DFT results

Task: estimate the DFT-LDA result for ZrTi2SnS8 (P2/m, #10) (+0.75% biaxial strain in the (001) plane).
Answer: density of states within about 0.4 eV of the Fermi level 0.184 states/eV per atom

Task: estimate the r2SCAN meta-GGA result for BaCdIn3 (I-4m2, #119) (-1% uniaxial strain along [100]).
Answer: volume 29 Å³ per atom

Q: What does LAK give for Ti2IrSi2 (Immm, #71)?
A: The volume is 15 Å³ per atom.

Task: estimate the PET-OMAD-S (machine-learned potential) result for La4Cd3Ga (R-3m, #166).
Answer: volume 28 Å³ per atom

Q: What does DFT (PBEsol) give for Mo4C3 (I4/mmm, #139)?
A: The theoretical band gap is 0.0 eV.

Task: estimate the SevenNet-0 (machine-learned potential) result for Mg2ZrPd (P4/mmm, #123) (remark: doubtful: it relaxed to a cell whose proportions differ from the given one's by over 8%).
Answer: energy of formation -0.3 eV per atom

Task: estimate the DFT-LDA result for AgCuSb2 (Amm2, #38).
Answer: density of states within about 0.2 eV of the Fermi level 0.389 states/eV per atom and mean Fermi velocity 7.185 10⁵ m/s

Q: What does DFT-LDA give for AuAlSeS (Pma2, #28)?
A: The mean electron mass is 0.34 electron masses.

Task: estimate the HSE06 hybrid DFT result for TiNb5N3 (Cm, #8).
Answer: energy of formation -1.1 eV per atom

Q: What does HSE06+D3(BJ) give for Lu2CCl2 (R-3m, #166) (at 3 GPa)?
A: The theoretical band gap is 1.6 eV.

Q: What does r2SCAN+D3(BJ) give for Sn2O3 (P21/c) (-1.5% biaxial strain in the (001) plane)?
A: The volume is 14 Å³ per atom.

Q: What does r2SCAN meta-GGA give for Cd2HgSnS4 (Pmm2, #25)?
A: The hole mass (harmonic mean over directions) is 1.272 m_e.

Q: What does PET-OMat-S (machine-learned potential) give for Li2GaBS4 (I-4) (remark: without LO-TO splitting)?
A: The top optical phonon is 616 cm⁻¹.

Task: estimate the mBJ result for ordered BaS0.75Se0.25 (Pm-3m, #221).
Answer: mean electron mass 0.52 electron masses

Measurements on LuVO4 (I41/a) at ambient pressure find a highest zone-centre phonon of 830 cm⁻¹ (Raman).
Q: What does DFT (PBEsol) give for scheelite LuVO4 (at 5 GPa) (remark: without LO-TO splitting)?
A: The top optical phonon is 843 cm⁻¹.

Task: estimate the SevenNet-l3i5 (machine-learned potential) result for Au3In2GaO6 (C2/m) (remark: without LO-TO splitting).
Answer: top optical phonon 596 cm⁻¹